Calculated properties

Measurements on Co4N (Pm-3m) find an ordered moment of 1.75 μB (film, for Co, 17 K, polarised neutron reflectivity at 0.5 T). Within DFT-r2SCAN, antiperovskite Co$_4$N is found to have a DOS near E$_F$ (about ±0.2 eV) of 0.964 states/eV per atom, a near-E$_F$ spin polarization of -77.36 % and a maximum spin magnetic moment on a single atom of 2.077 μB. InTe (Pm-3m) was studied in PBE+D3 (remark: doubtful), where its DOS near E$_F$ (about ±0.2 eV) equals 0.584 states/eV per atom and its Fermi velocity averaged over the Fermi surface equals 7.789 10⁵ m/s. Experimentally, MnAu2 (I4/mmm) has an ordered moment of 3.6 μB (powder, for Mn, 0 K, neutron diffraction). Within DFT-PBEsol, MnAu$_2$ (I4/mmm) is found to have a DOS near E$_F$ (about ±0.2 eV) of 0.311 states/eV per atom, a Fermi velocity averaged over the Fermi surface of 8.137 10⁵ m/s, a near-E$_F$ spin polarization of -0.30 % and a maximum spin magnetic moment on a single atom of 3.809 μB. ThCr2Si2-type BaRu$_2$As$_2$ was studied in DFT-r2SCAN, where its DOS near E$_F$ (about ±0.2 eV) equals 0.338 states/eV per atom. ordered Si$_{0.5}$Sn$_{0.5}$ (P-3m1) was studied in DFT-PBEsol (remark: doubtful), where its DOS near E$_F$ (about ±0.2 eV) equals 0.282 states/eV per atom. Within LAK, NiCo2Si2 (P3m1) (on the lattice of NiCo2Ge2) is found to have a DOS near E$_F$ (about ±0.2 eV) of 0.741 states/eV per atom. ZrGa3 (I4/mmm) was studied in DFT-PBE, where its DOS near E$_F$ (about ±0.2 eV) equals 0.290 states/eV per atom, its Fermi velocity averaged over the Fermi surface equals 7.190 10⁵ m/s, its intraband plasma frequency ω$_p$ (isotropic average) equals 5.003 eV, its ħω_p,ab equals 5.151 eV, its c-axis unscreened plasma energy equals 4.691 eV and its direction-averaged ρλ equals 15.51 10⁻¹⁶ Ω m². Within DFT-r2SCAN, CoGe (Pnma) is found to have a DOS near E$_F$ (about ±0.2 eV) of 0.771 states/eV per atom.